Calculated properties

At the r2SCAN level, Au5In [R32] shows an average volume per atom of 18.1 A^3/atom.

At the MACE-MPA-0 (machine-learned potential) level, Fe14CoPt [I4/mmm] shows an average volume per atom of 12.2 A^3/atom.

At the PBEsol level, KLuO2 [P63/mmc] shows an average volume per atom of 14.9 A^3/atom.

At the PET-OMAD-S (machine-learned potential) level, HfZrB [P2/m] shows an average volume per atom of 16.2 A^3/atom.

According to r²SCAN+rVV10, MoReS4 [P-6m2] (at 1.5 GPa) has an average volume per atom of 17.5 A^3/atom.

According to r²SCAN+D3(BJ), Mg3La2LuN3O3 [C2/m] has an average volume per atom of 14.1 A^3/atom.

At the PBEsol level, Co2RuNi2Al5 [P4mm] shows an average volume per atom of 11.9 A^3/atom.

At the r2SCAN level, MgV2O6 [P-31m] shows an average volume per atom of 10.1 A^3/atom. Experimentally, MgV2O6 (C2/m) has a volume of 11.28 Å³/atom (diffraction).

At the r2SCAN level, ZnAlPSe [R3m] shows an average volume per atom of 21.5 A^3/atom.

At the PBEsol level, Sc4Pd3Au [Pm] shows an average volume per atom of 18.4 A^3/atom.

According to PBEsol, ZrRuSi [Ima2] has an average volume per atom of 15.6 A^3/atom. When ZrRuSi (P-62m) is measured, the volume is 15.78 Å³/atom (diffraction).

According to PET-OMat-S (machine-learned potential), CoRu3Ni3 [Imm2] has an average volume per atom of 12.2 A^3/atom.

According to HSE06, Mg3Cd2HgSe6 [P3m1] (at 4 GPa) has an average volume per atom of 25.9 A^3/atom.

At the vdW-DF-C09 level, CaZnSSe [P63mc] shows an average volume per atom of 26.8 A^3/atom.

At the r²SCAN+D3(BJ) level, ordered In0.125Ga0.875Te0.25Se0.75 [P3m1] shows an average volume per atom of 26.5 A^3/atom.

According to PBEsol, LiBrF6 [R-3m] has an average volume per atom of 17.0 A^3/atom.

According to SOGGA, Ga4NP2As [Cm] (-3% uniaxial strain along [001]) has an average volume per atom of 17.7 A^3/atom.

At the MS-PBEl level, AlW7 [P4/mmm] shows an average volume per atom of 15.6 A^3/atom.

According to SG4, AgZnNbO4 [I-4] has an average volume per atom of 16.3 A^3/atom.

According to rev-vdW-DF2, B3N2As [Fmm2] has an average volume per atom of 11.9 A^3/atom.

At the PET-MAD-S 1.6 (machine-learned potential) level, Cd5HgS3Te3 [Cm] (under biaxial strain of +0.8% in the (001) plane) shows an average volume per atom of 30.3 A^3/atom.

At the rev-vdW-DF2 level, NbW2MoSe8 [Imm2] shows an average volume per atom of 20.8 A^3/atom.

According to SCAN+rVV10, cubic sodium tantalate [Pm-3m] has an average volume per atom of 12.2 A^3/atom. When NaTaO3 (Pm-3m) is measured, the volume is 12.15 Å³/atom (diffraction).

According to LDA, PuIn2 [Fd-3m] has an average volume per atom of 23.6 A^3/atom.